RuW (No. 123) by DFT-PBEsol → V/N 14.5 Å3/atom
Cs2VW5O18 (Cmmm) by PBE+U → V/N 14.5 Å3/atom
alpha-Zn$_{3}$P$_{2}$, -2% biaxial strain in the (100) plane by PET-OMAD-S+D3(BJ) (machine-learned potential) → V/N 16.8 Å3/atom; vs measured: unstrained Zn3P2 (P42/nmc): volume = 18.59 Å³/atom (diffraction)
Sn5Si7 (Cm), +1% biaxial strain in the (001) plane by DFT (r2SCAN) → V/N 26.1 Å3/atom
CdSnO$_{2}$ (No. 8) by rev-vdW-DF2 → V/N 16.2 Å3/atom
Fe2Co3Cu3 (P4mm), +2.4% biaxial strain in the (001) plane by SevenNet-0 (machine-learned potential) → V/N 11.5 Å3/atom
Gd2GeSi (Amm2), -0.8% biaxial strain in the (001) plane by PET-OMat-S (machine-learned potential) → V/N 22.9 Å3/atom
AlGdO$_{3}$ (No. 167) by PET-OMat-S (machine-learned potential) → V/N 10.6 Å3/atom; vs measured: AlGdO3 (Pnma): volume = 10.38 Å³/atom (295 K, diffraction)
MoZrN$_{2}$ (No. 166), +1.5% uniaxial strain along [1-100] by DFT-PBE → V/N 11.1 Å3/atom
ordered AlP$_{0.25}$As$_{0.5}$Sb$_{0.25}$ (No. 25), +2.4% uniaxial strain along [100] by PET-MAD-S 1.6 (machine-learned potential) → V/N 24.1 Å3/atom
SnAl$_{2}$PbO$_{6}$ (No. 164) by PBE+D3(BJ) → V/N 12.2 Å3/atom
B19 IrW by DFT (r2SCAN) → V/N 15.0 Å3/atom; vs measured: volume = 14.78 Å³/atom (diffraction)